Computed values

Al3InO6 (R3), neutral Al-on-In antisite defect (AlIn), supercell of 40 atoms
functional: MS2
computed widest gap near the Fermi level: 4.028 eV
computed gap between filled and empty levels: 4.028 eV

CaH12O6I2 (P321), substitutional S impurity at the I site (SI), 1 out of 4
functional: DFT (PBEsol)
computed widest gap near the Fermi level: 2.256 eV
computed gap between filled and empty levels: 0.452 eV

CdMg4S5 (Cm)
functional: LAK
computed widest gap near the Fermi level: 3.126 eV
computed gap between filled and empty levels: 3.126 eV

GeSi5N8 (R-3m)
functional: HSE06 hybrid DFT
computed widest gap near the Fermi level: 3.838 eV
computed gap between filled and empty levels: 3.838 eV

AlAs (aluminium arsenide) (I-4m2), substitutional Ge impurity at the As site (GeAs), (001)-oriented, in-plane biaxial strain of -1%, 1 of 27 sites doped
functional: PBE+D3(BJ)
computed widest gap near the Fermi level: 1.160 eV
computed gap between filled and empty levels: 0.000 eV
observed: undoped AlAs (cubic, F-43m): band gap = 2.16 eV (indirect)

GaN (gallium(III) nitride) (R-3m), neutral interstitial N (N_i), supercell of 28 atoms
functional: DFT (PBEsol)
remark: doubtful: the moment doesn't fit the electron count, so bands are partly filled on this k-mesh
computed widest gap near the Fermi level: 1.003 eV
computed gap between filled and empty levels: 0.000 eV
observed: undoped GaN (phase not stated): band gap = 3.4 eV (direct, approximate)

hexagonal CsMgCl3 (P63/mmc)
functional: HSE06 hybrid DFT
computed widest gap near the Fermi level: 6.477 eV
computed gap between filled and empty levels: 6.477 eV
observed: band gap = 8.5 eV

B6As (boron subarsenide) (R-3m), substitutional Se impurity at the As site (SeAs), 1 out of 4
functional: DFT (PBE)
computed widest gap near the Fermi level: 1.975 eV
computed gap between filled and empty levels: 0.000 eV
observed: undoped B6As (R-3m): band gap = 3.2 eV

Mg3AsSb (Pmm2)
functional: r2SCAN meta-GGA
computed widest gap near the Fermi level: 0.870 eV
computed gap between filled and empty levels: 0.870 eV

Rb2GeS3 (C2/m), Br substituting for S (site 1 of 3), 5.56% Br
functional: DFT (PBEsol)
computed widest gap near the Fermi level: 1.190 eV
computed gap between filled and empty levels: 0.303 eV

quartz-type germanium oxide
functional: HSE06@PBE
computed widest gap near the Fermi level: 5.276 eV
computed gap between filled and empty levels: 5.276 eV
observed: band gap = 6.6 eV (hexagonal, quartz type)

AlIn4AsP4 (Cm)
functional: HSE06@PBE
computed widest gap near the Fermi level: 1.180 eV
computed gap between filled and empty levels: 1.180 eV

MoWSe4 (Pmma), neutral Mo-on-W antisite defect (MoW), supercell of 24 atoms
functional: DFT-LDA
computed widest gap near the Fermi level: 0.714 eV
computed gap between filled and empty levels: 0.714 eV
observed: Mo0.5W0.5Se2 (monolayer, P63/mmc): optical gap = 1.63 eV (monolayer, 12 K, photoluminescence)

SnGeO4 (Cmmm), neutral Sn-on-Ge antisite defect (SnGe), supercell of 24 atoms
functional: HSE06@PBE
computed widest gap near the Fermi level: 2.725 eV
computed gap between filled and empty levels: 2.725 eV

SnGe5N8 (Pm), neutral interstitial Sn (Sn_i), supercell of 28 atoms
functional: HSE06@PBE
computed widest gap near the Fermi level: 1.803 eV
computed gap between filled and empty levels: 1.803 eV

Zn2STe (R3m)
functional: PBE0
computed widest gap near the Fermi level: 1.914 eV
computed gap between filled and empty levels: 1.914 eV
observed: ZnS0.5Te0.5 (alloy): band gap = 2.36 eV

MgPb2SSe2 (P-3m1)
functional: HSE06@PBE
computed widest gap near the Fermi level: 0.904 eV
computed gap between filled and empty levels: 0.904 eV

cubic zinc fluorozirconate
functional: PW91
computed widest gap near the Fermi level: 6.309 eV
computed gap between filled and empty levels: 6.309 eV

NiBr2 (nickel dibromide) (R-3m), substitutional In impurity at the Ni site (InNi), 14.3% In-doped
functional: PBE+D3(BJ)
computed widest gap near the Fermi level: 0.768 eV
computed gap between filled and empty levels: 0.000 eV
observed: undoped NiBr2 (R-3m): band gap = 3.5 eV (single crystal, 100 K, photoconductivity)

W3MoS8 (Pmm2), Br substituting for S (site 2 of 4), 1 in 16
functional: PBE+D3(BJ)
computed widest gap near the Fermi level: 0.569 eV
computed gap between filled and empty levels: 0.000 eV
observed: Mo0.25W0.75S2 (alloy, P63/mmc): band gap = 2.27 eV (1 layer, 300 K, scanning tunnelling spectroscopy)

SnSi4Ge5 (I-4), substitutional Ga impurity at the Si site (GaSi), 1 out of 12
functional: DFT (PBEsol)
computed widest gap near the Fermi level: 0.344 eV
computed gap between filled and empty levels: 0.000 eV

GeSi2N4 (Pm), neutral Si-on-Ge antisite defect (SiGe) (site 2 of 2), supercell of 28 atoms
functional: revTPSS
computed widest gap near the Fermi level: 3.866 eV
computed gap between filled and empty levels: 3.866 eV

Si3H, substitutional Sb impurity at the Si site (SbSi) (site 2 of 3) in a sheet, 1 out of 24
functional: HSE06 hybrid DFT
computed widest gap near the Fermi level: 1.066 eV
computed gap between filled and empty levels: 0.000 eV

Ba2LiNaH6 (Fm-3m)
functional: DFT (PBEsol)
computed widest gap near the Fermi level: 2.007 eV
computed gap between filled and empty levels: 2.007 eV